With PBE+D3(BJ), we obtain for InGa3Se3S [P3m1] (+0.75% biaxial strain in the (0001) plane) an a-axis lattice constant of 3.821 Å, a lattice parameter c of 15.87 Å, a ρ$_{calc}$ of 4.907 g cm⁻³, an average distance from each atom to its closest neighbor of 2.501 Å, a shortest Ga–X distance (X in the first shell) of 2.418 Å and a d$_{max}$ from Ga to its first coordination shell of 2.612 Å.
Calculations on Al4 O8 Sn1 [C2/m, No. 12] (+1.5% (001) biaxial strain) with DFT (PBEsol) yield an a-axis lattice constant of 11.85 Å, a lattice parameter b of 3.053 Å, a lattice parameter c of 9.338 Å, a ρ$_{calc}$ of 4.176 g cm⁻³, an average distance from each atom to its closest neighbor of 1.835 Å and a shortest Al–X distance (X in the first shell) of 1.773 Å.
With r2SCAN meta-GGA, we obtain for Ba1 O3 W1 [Pm$\bar{3}$m, No. 221] an a-axis lattice constant of 4.050 Å, a ρ$_{calc}$ of 9.228 g cm⁻³ and an average distance from each atom to its closest neighbor of 2.193 Å.
With r2SCAN meta-GGA, we obtain for Ba2 O6 Sn1 Ti1 [P4/mmm, No. 123] (+2.4% (001) biaxial strain) an a-axis lattice constant of 5.882 Å, a lattice parameter c of 4.017 Å, a ρ$_{calc}$ of 6.420 g cm⁻³, an average distance from each atom to its closest neighbor of 2.193 Å, a shortest Ba–X distance (X in the first shell) of 2.891 Å and a d$_{max}$ from Ba to its first coordination shell of 2.941 Å.
Calculations on Co6 Ge4 Hf1 Si2 [P$\bar{6}$m2, No. 187] (-1% (11$\bar{2}$0) biaxial strain) with r2SCAN meta-GGA yield an a-axis lattice constant of 4.931 Å, a lattice parameter c of 7.506 Å, a ρ$_{calc}$ of 9.155 g cm⁻³, an average distance from each atom to its closest neighbor of 2.369 Å, a shortest Si–X distance (X in the first shell) of 2.334 Å and a d$_{max}$ from Si to its first coordination shell of 2.356 Å.
Calculations on ZrTiO4 [P-4m2] (at 20 GPa) with r2SCAN meta-GGA yield an a-axis lattice constant of 3.420 Å, a lattice parameter c of 4.972 Å, a ρ$_{calc}$ of 5.799 g cm⁻³, an average distance from each atom to its closest neighbor of 1.973 Å, a shortest Zr–X distance (X in the first shell) of 2.003 Å and a d$_{max}$ from Zr to its first coordination shell of 2.003 Å. Experimentally, ZrTiO4 (orthorhombic, Pbcn) at ambient pressure has a density of 5.15 g/cm³ (theoretical density from unit cell).
Calculations on F5 Li3 Na2 [I4/mmm, No. 139] (+1.5% (001) biaxial strain) with DFT (PBEsol) yield an a-axis lattice constant of 3.151 Å, a lattice parameter c of 20.86 Å, a ρ$_{calc}$ of 2.595 g cm⁻³, an average distance from each atom to its closest neighbor of 1.987 Å, a shortest Na–X distance (X in the first shell) of 2.198 Å and a d$_{max}$ from Na to its first coordination shell of 2.375 Å.
Calculations on Hg2 Se1 Te1 [R3m, No. 160] with DFT (PBEsol) yield an a-axis lattice constant of 4.474 Å, a lattice parameter c of 21.90 Å, a ρ$_{calc}$ of 7.974 g cm⁻³, an average distance from each atom to its closest neighbor of 2.695 Å, a shortest Se–X distance (X in the first shell) of 2.645 Å and a d$_{max}$ from Se to its first coordination shell of 2.705 Å.
Calculations on hcp Re [P63/mmc] with DFT (PBE) yield an a-axis lattice constant of 2.772 Å, a lattice parameter c of 4.487 Å, a ρ$_{calc}$ of 20.71 g cm⁻³ and an average distance from each atom to its closest neighbor of 2.756 Å. Measurements on it find a = 2.76, c = 4.458 Å (293 K) and a density of 21.04 g/cm³ (hexagonal, 293 K).
Calculations on Nb1 Ta1 Te5 [Pm, No. 6] (at 6 GPa) with DFT (PBE) yield an a-axis lattice constant of 5.346 Å, a lattice parameter b of 5.398 Å, a lattice parameter c of 8.084 Å, a ρ$_{calc}$ of 6.872 g cm⁻³, an average distance from each atom to its closest neighbor of 2.675 Å and a shortest Ta–X distance (X in the first shell) of 2.614 Å.
Calculations on In5 Zn1 [R32, No. 155] (-0.5% (0001) biaxial strain) with r2SCAN meta-GGA yield an a-axis lattice constant of 5.603 Å, a lattice parameter c of 16.30 Å, a ρ$_{calc}$ of 7.188 g cm⁻³, an average distance from each atom to its closest neighbor of 3.220 Å, a shortest In–X distance (X in the first shell) of 3.204 Å and a d$_{max}$ from In to its first coordination shell of 3.315 Å.
With DFT (PBEsol), we obtain for Na1 Sb1 Se1 Te1 [R3m, No. 160] an a-axis lattice constant of 4.220 Å, a lattice parameter c of 21.80 Å, a ρ$_{calc}$ of 5.205 g cm⁻³ and an average distance from each atom to its closest neighbor of 2.954 Å.
With DFT (PBE), we obtain for Si1 Ti1 [Cmmm, No. 65] (+3% (001) biaxial strain) an a-axis lattice constant of 3.752 Å, a lattice parameter b of 4.354 Å, a lattice parameter c of 3.711 Å, a ρ$_{calc}$ of 4.161 g cm⁻³, an average distance from each atom to its closest neighbor of 2.638 Å and a shortest Ti–X distance (X in the first shell) of 2.638 Å. When unstrained Si1 Ti1 (orthorhombic, Pnma) is measured, the density is 4.34 g/cm³ (printed as specific gravity).
Calculations on Co1 K2 Se2 [Ibam, No. 72] (FM ordering) with DFT (PBEsol) yield an a-axis lattice constant of 6.892 Å, a lattice parameter b of 13.04 Å, a lattice parameter c of 6.089 Å, a ρ$_{calc}$ of 3.582 g cm⁻³ and an average distance from each atom to its closest neighbor of 2.732 Å.
With PBE+D3(BJ), we obtain for S7 Se1 Sn2 V2 [P3m1, No. 156] an a-axis lattice constant of 3.496 Å, a lattice parameter c of 22.58 Å, a ρ$_{calc}$ of 4.464 g cm⁻³ and an average distance from each atom to its closest neighbor of 2.479 Å.
Calculations on C1 Ge3 Si2 Sn2 [R3m, No. 160] (-1% (0001) biaxial strain) with DFT (PBEsol) yield an a-axis lattice constant of 3.871 Å, a lattice parameter c of 39.07 Å, a ρ$_{calc}$ of 5.144 g cm⁻³, an average distance from each atom to its closest neighbor of 2.290 Å, a shortest Ge–X distance (X in the first shell) of 2.378 Å and a d$_{max}$ from Ge to its first coordination shell of 2.630 Å.
With DFT (PBEsol), we obtain for an isolated sheet of Bi1 Cl4 Na1 an a-axis lattice constant of 4.048 Å, a lattice parameter b of 7.173 Å, an average distance from each atom to its closest neighbor of 2.712 Å and a thickness excluding van der Waals radii of 3.080 Å.
Calculations on Mo2 W3 [Fmmm, No. 69] with DFT (PBEsol) yield an a-axis lattice constant of 3.145 Å, a lattice parameter b of 4.450 Å, a lattice parameter c of 22.27 Å, a ρ$_{calc}$ of 15.84 g cm⁻³, an average distance from each atom to its closest neighbor of 2.724 Å and a shortest Mo–X distance (X in the first shell) of 2.723 Å.
With DFT (PBE), we obtain for Ruddlesden–Popper Li$_{2}$SrNb$_{2}$O$_{7}$ [Cmcm, No. 63] (+0.75% (001) biaxial strain) an a-axis lattice constant of 18.37 Å, a lattice parameter b of 5.676 Å, a lattice parameter c of 5.595 Å, a ρ$_{calc}$ of 4.545 g cm⁻³, an average distance from each atom to its closest neighbor of 2.022 Å and a shortest O–X distance (X in the first shell) of 1.872 Å. When Li2SrNb2O7 (Cmcm) is measured, a = 18.007, b = 5.598, c = 5.592 Å (diffraction, on the paper's own axes).
Calculations on B2 C4 Mn19 Pr5 [P6/mmm, No. 191] with DFT (PBE) yield an a-axis lattice constant of 5.234 Å and a lattice parameter c of 16.63 Å.
Calculations on Al2 La1 O6 Y1 [R32, No. 155] with DFT (PBE) yield an a-axis lattice constant of 5.364 Å, a lattice parameter c of 13.01 Å, a ρ$_{calc}$ of 5.807 g cm⁻³ and an average distance from each atom to its closest neighbor of 2.003 Å.
Calculations on Tl2Ti3MnO9 [C2/m] with PBE+U yield an a-axis lattice constant of 19.16 Å, a lattice parameter b of 3.810 Å, a lattice parameter c of 12.15 Å and a β angle of the conventional unit cell of 104.4 °.
Calculations on Cd1 O4 Zn3 [P4/mmm, No. 123] with DFT (PBEsol) yield an a-axis lattice constant of 3.128 Å, a lattice parameter c of 8.696 Å, a ρ$_{calc}$ of 7.269 g cm⁻³ and an average distance from each atom to its closest neighbor of 2.089 Å.
With rev-vdW-DF2, we obtain for B1 N1 [Fmm2, No. 42] (-1.2% (010) biaxial strain) an a-axis lattice constant of 2.482 Å, a lattice parameter b of 6.550 Å, a lattice parameter c of 4.292 Å, a ρ$_{calc}$ of 2.362 g cm⁻³, an average distance from each atom to its closest neighbor of 1.432 Å and a shortest N–X distance (X in the first shell) of 1.432 Å. Experiment gives unstrained B1 N1 (hexagonal B12) a density of 2.25 g/cm³ (X-ray density).